{"compound": "fluorite CeO2", "method": "HSEsol", "computed band gap [eV]": 3.6, "expt.": "band gap = 3.2 eV (approximate value)"}
{"compound": "ordered W0.5Mo0.5O3", "space_group": "No. 6", "method": "rev-vdW-DF2", "computed band gap [eV]": 1.4}
{"compound": "TiO2", "space_group": "No. 154", "method": "HSE06", "computed band gap [eV]": 5.1, "expt.": "TiO2 (phase not stated): band gap = 3.03 eV (300 K)"}
{"compound": "oP10-CrB4", "method": "LDA", "computed band gap [eV]": 0.0}
{"compound": "(001) columbite-type SnO2 surface", "system": "5.2 Å thick layer", "method": "PBEsol", "computed band gap [eV]": 1.0, "expt.": "SnO2 (Pbcn): band gap = 3.74 eV (film, optical transmission)"}
{"compound": "Li2GaAlO4", "space_group": "C2/m", "system": "(010) surface, 7.2 Å film", "method": "HSE06@PBE", "computed band gap [eV]": 4.2}
{"compound": "H4CdZnO4", "space_group": "No. 10", "system": "two-dimensional (2D) nanosheet, 2-layer-thick film", "method": "HSE06@PBE", "computed band gap [eV]": 3.8}
{"compound": "Bi2Sb2Se3Te3", "space_group": "Cm", "method": "HSE06@PBE", "computed band gap [eV]": 0.4}
{"compound": "Cs4Pb2SnGeI12", "space_group": "No. 6", "method": "PBE0@PBE", "computed band gap [eV]": 3.2}
{"compound": "Ge2BiSbTeSe4", "space_group": "No. 8", "method": "PBEsol", "computed band gap [eV]": 0.0}
{"compound": "(11-20) ordered Ga0.5Al0.5N surface", "space_group": "No. 156", "system": "6.3 Å thick layer", "method": "HSE06@PBE", "computed band gap [eV]": 3.5}
{"compound": "(111) SnF2 surface", "space_group": "No. 225", "system": "16.7 Å thick layer", "method": "HSE06@PBE", "computed band gap [eV]": 4.2}
{"compound": "(100) Ga2AlSbAs2 surface", "space_group": "No. 44", "system": "8.3 Å thick layer", "method": "HSE06", "computed band gap [eV]": 1.4}
{"compound": "(11-20) Sr2OS surface", "space_group": "No. 166", "system": "3.9 Å thick layer", "method": "PBE0@PBE", "computed band gap [eV]": 4.0}
{"compound": "Bi2Te3", "space_group": "No. 166", "system": "two-dimensional (2D) nanosheet, number of layers: 1", "method": "HSE06", "computed band gap [eV]": 1.5, "expt.": "Bi2Te3 (R-3m): band gap = 0.1 eV (film, 2 layers, Scanning tunnelling spectroscopy)"}
{"compound": "alpha-quartz SiO2", "space_group": "P3221", "system": "(0001) surface, 9.1 Å film", "method": "HSE06@PBE", "computed band gap [eV]": 5.7, "expt.": "bulk SiO2 (quartz, P3121): band gap = 9.0 eV (approximate)"}
{"compound": "(110) zinc-blende GaSb surface", "system": "13.0 Å thick layer", "method": "PBEsol", "computed band gap [eV]": 0.4, "expt.": "bulk GaSb (F-43m): band gap = 0.67 eV (direct)"}
{"compound": "(100) BaFe2PAs surface", "space_group": "No. 107", "system": "7.7 Å thick layer", "method": "PBE", "remark": "doubtful", "computed band gap [eV]": 0.0}
{"compound": "InGa2PAs2", "space_group": "P3m1", "system": "(11-20) surface, 8.1 Å film", "method": "PW91", "computed band gap [eV]": 1.1}
{"compound": "Ni2AlBi", "space_group": "No. 31", "method": "PBE", "computed band gap [eV]": 0.0}
{"compound": "Ga5AlAs6", "space_group": "C222", "method": "LDA", "computed band gap [eV]": 0.5}
{"compound": "Li5Mg", "space_group": "No. 189", "method": "RPBE", "computed band gap [eV]": 0.0}
{"compound": "PdTiMoSe6", "space_group": "No. 8", "system": "two-dimensional (2D) nanosheet, number of layers: 1", "method": "r2SCAN+rVV10", "computed band gap [eV]": 0.0}
{"compound": "3C-GaP", "method": "LDA", "computed band gap [eV]": 1.4, "expt.": "band gap = 2.24 eV (p-type)"}